Calculated properties

Q: What does hybrid DFT (HSE06) give for NSc [P63mc] (on the lattice of InN)?
A: The calculated smallest valence-to-conduction band gap at the same k-point is 4.193 eV.
In experiments on unstrained NSc (rock-salt, Fm-3m), the smallest direct gap is 2.1 eV.

Task: estimate the PBE+U result for FFeO [P42/m].
Answer: maximum site-projected spin moment 4.280 Bohr magnetons
In experiments on FFeO (P42/mnm), the ordered moment is 4.8 μB (for Fe, 4.2 K).

Task: estimate the PET-OMat-S (machine-learned potential) result for CIn2Mn6N [P4/mmm] (-1.5% biaxial strain in the (001) plane, other dimensions held).
Answer: strain energy 3.426 meV per atom and half-trace of the in-plane stress tensor (compression negative) -3.444 GPa

Task: estimate the DFT (r2SCAN) result for C2Hf5N3 [R-3m].
Answer: D_calc 13.39 g cm⁻³, mean nearest-neighbor separation 2.265 Å, a-axis lattice constant 3.229 Å, cell parameter along the c axis 39.49 Å and avg. NN distance at the Hf site (6 neighbors) 2.282 Å

Q: What does DFT-PBE give for zinc-blende CdS [F-43m]?
A: The volume per atom is 26.1 Å^3/atom.
In experiments on CdS (F-43m), the volume is 24.81 Å³/atom (diffraction).

Q: What does rev-vdW-DF2 give for ReSSe [R3m]?
A: The bulk modulus K is 48 GPa.

Q: What does DFT-PBE give for AlGa2O6Sc [R3]?
A: The volume per atom is 10.2 Å^3/atom.

Q: What does DFT-PBEsol give for NiO [R-3m]?
A: The a-axis lattice constant is 2.923 Å, the cell parameter along the c axis is 7.089 Å, the D_calc is 7.093 g cm⁻³ and the mean nearest-neighbor separation is 2.060 Å.
Experimentally, it has a = 2.95, c = 7.212 Å (2 K, neutron powder diffraction) and a density of 6.79 g/cm³ (trigonal, 296 K, X-ray density).

Q: What does DFT (LDA) give for MgBi2TiO6 [R3] (remark: doubtful)?
A: The direction-averaged hole mass m_h (harmonic mean) is 2.034 m0.

Task: estimate the GFN1-xTB (tight binding) result for ordered In0.75Ga0.25N [Pm].
Answer: volume per atom 16.1 Å^3/atom

Task: estimate the MACE-MPA-0 (machine-learned potential) result for BaO2SV [Pmm2] (+2.25% uniaxial strain along [010]) (remark: doubtful: it relaxed to a cell whose proportions differ from the given one's by over 8%).
Answer: volume per atom 18.7 Å^3/atom

Q: What does PBE+D3(BJ) give for MoSe6Te2W3 [Pmm2] (+1% uniaxial strain along [001]) (remark: doubtful)?
A: The direction-averaged hole mass m_h (harmonic mean) is 1.020 m0.